GGA-PBEsol run on Pb2BeS3 (Immm) finished: calculated VBM–CBM gap = 0.00 eV
HISS run on AlGaMg (Imma) finished: calculated VBM–CBM gap = 0.00 eV
r²SCAN+rVV10 run on Hf2ZrSSe5 (P3m1) finished: calculated VBM–CBM gap = 0.70 eV
GGA-PBEsol run on Zn2AgCuRb2Se4 (C2/m), -2.4% uniaxial strain along [100] finished: calculated VBM–CBM gap = 1.56 eV
HSE run on CaSrRbO6I (R3), at 2.5 GPa finished: calculated VBM–CBM gap = 4.84 eV
HSE run on In2Ag3Ge (P6/mmm) finished: calculated VBM–CBM gap = 0.00 eV
r²SCAN run on InBNP (P3m1), at 10 GPa finished: calculated VBM–CBM gap = 0.24 eV
LDA run on MoZrN (P4/nmm), +0.5% uniaxial strain along [110] finished: calculated VBM–CBM gap = 0.00 eV
HSEsol+SOC run on TaSi (Pnma) finished: calculated VBM–CBM gap = 0.00 eV
DD-r²SCANH run on CdS (P42/mnm) finished: calculated VBM–CBM gap = 2.88 eV [lab value: CdS (wurtzite, P63mc): band gap 2.45 eV]
r²SCAN run on AlGa5Sb6 (P3m1) finished: calculated VBM–CBM gap = 0.52 eV
vdW-DF2 run on AgAuCaSi2 (F222) finished: calculated VBM–CBM gap = 0.00 eV
HSE run on IrAsTe (Pmn21), -1% biaxial strain in the (100) plane finished: calculated VBM–CBM gap = 0.83 eV
SCAN run on CoZrSi (P4/nmm) finished: calculated VBM–CBM gap = 0.00 eV
HSE run on TlRu2Sc3 (P4/mmm) finished: calculated VBM–CBM gap = 0.00 eV
r²SCAN+D3(BJ) run on trigonal Se, -1.5% biaxial strain in the (10-10) plane finished: calculated VBM–CBM gap = 1.24 eV [lab value: unstrained Se (hexagonal, P3121): band gap 1.74 eV (300 K, direct)]
HSE run on Ni2PdHfGe2 (P4mm), +3% biaxial strain in the (001) plane, other dimensions held finished: calculated VBM–CBM gap = 0.00 eV
rev-vdW-DF2 run on tetragonal PbO, +3% uniaxial strain along [001] finished: calculated VBM–CBM gap = 1.38 eV [lab value: unstrained PbO (litharge (α, tetragonal), P4/nmm): band gap 1.9 eV]
HSE run on Al3P2As (Imm2), +1.6% biaxial strain in the (001) plane finished: calculated VBM–CBM gap = 2.05 eV
GGA-PBEsol run on MgAl (Cmcm) finished: calculated VBM–CBM gap = 0.00 eV [lab value: MgAl (phase not stated): band gap 0 eV (metallic, no gap)]
DD-r²SCANH run on MgCaGe (F-43m) finished: calculated VBM–CBM gap = 1.21 eV
r²SCAN run on PbSnS2 (R-3m), +1% biaxial strain in the (0001) plane finished: calculated VBM–CBM gap = 0.00 eV [lab value: unstrained PbSnS2 (Pnma): optical gap 1.05 eV]
mBEEF run on ThCr2Si2-type Ru2BaAs2 finished: calculated VBM–CBM gap = 0.00 eV [lab value: band gap 0 eV (a metal, no gap)]
HSE run on ZnRh2Ir (I4/mmm) finished: calculated VBM–CBM gap = 0.00 eV
MS-B86bl run on Ir2RuW (P4/mmm), on the lattice of WRuNi2 finished: calculated VBM–CBM gap = 0.00 eV
TASK run on LiIBr2 (P63/mmc) finished: calculated VBM–CBM gap = 1.47 eV
WC run on BaAu5 (P6/mmm) finished: calculated VBM–CBM gap = 0.00 eV [lab value: band gap 0 eV (a metal, no gap)]
DD-PBE0 run on Na4H4TeS3 (Cm) finished: calculated VBM–CBM gap = 2.18 eV
HSE run on Au2Ni4MnMgN2 (I4/mmm) (remark: not the ground state) finished: calculated VBM–CBM gap = 0.00 eV
PBE0 run on In3Al2P3As2 (R3m) finished: calculated VBM–CBM gap = 2.11 eV
HSE run on GaSiTe3 (C2/m) finished: calculated VBM–CBM gap = 0.74 eV
HSE run on Y2InBiO7 (Ama2) finished: calculated VBM–CBM gap = 2.79 eV